Computed values

Within DD-r2SCANH, NaScS2 in R-3m is found to have a theoretical smallest direct gap of 4.022 eV.
Ca₂Pt in Fm3̄m was studied in RPA@r2SCAN (remark: doubtful: it includes the strain energy of another functional's geometry), where its energy of formation equals -0.69 eV per atom.
Within rev-vdW-DF2, WTiMo₂Se₈ in Imm2 is found to have an energy of formation of -0.71 eV per atom.
C₆H₂Cl₂N₂O in P2₁2₁2₁ (lattice fixed to that of C₆H₂Br₂N₂O) was studied in rVV10, where its theoretical smallest direct gap equals 1.964 eV.
Ag₃InP₂O₈ in C2/m ((001) in-plane biaxial strain of +3%, no out-of-plane cell relaxation) was studied in r²SCAN (remark: doubtful), where its hole mass (harmonic mean over directions) equals 3.890 m_e.
Cd2Be4Se3Te3 in P3m1 (+1.6% biaxial strain in the (0001) plane) was studied in GAM, where its energy relative to the unstrained cell equals 3.067 meV/atom and its mean in-plane stress, positive in tension equals 1.373 GPa.
YbCoIn5 in P4/mmm was studied in HSE (remark: 4f levels left out), where its theoretical band gap equals 0.00 eV. When YbCoIn5 (P4/mmm) is measured, the band gap is 0 eV (a metal, no gap).
Within HSEsol, C₆H₃Cl₃ in C2/c (at 1 GPa) is found to have a theoretical band gap of 4.51 eV.
Within SevenNet-0 (machine-learned potential), Sr₄Au₄AsPBi₂ in P3m1 (remark: doubtful) is found to have a volume of 28.2 Å³ per atom.
TiSn₃TeS₇ in Pm was studied in r2SCAN+D3(BJ), where its volume equals 23.6 Å³ per atom.
CsCoS₂ in R3m was studied in HSE, where its volume equals 20.7 Å³ per atom.
Within PBEsol+DMFT, FeGa₂ in Fddd is found to have a theoretical band gap of 0.00 eV.
Sr₂HfBiO₆ in R3 was studied in GGA-PBEsol, where its density of states within about 0.2 eV of the Fermi level equals 0.286 states/eV per atom.
Ag₂CdSnSe₃Te in Ama2 was studied in PET-OMat-S (machine-learned potential), where its volume equals 30.5 Å³ per atom.
Within HSE, NiCo₂TiO₆ in R3 is found to have a volume of 9.1 Å³ per atom.
Within rSCAN, MgRhCo₂C in P4/mmm (remark: doubtful) is found to have a volume of 11.6 Å³ per atom.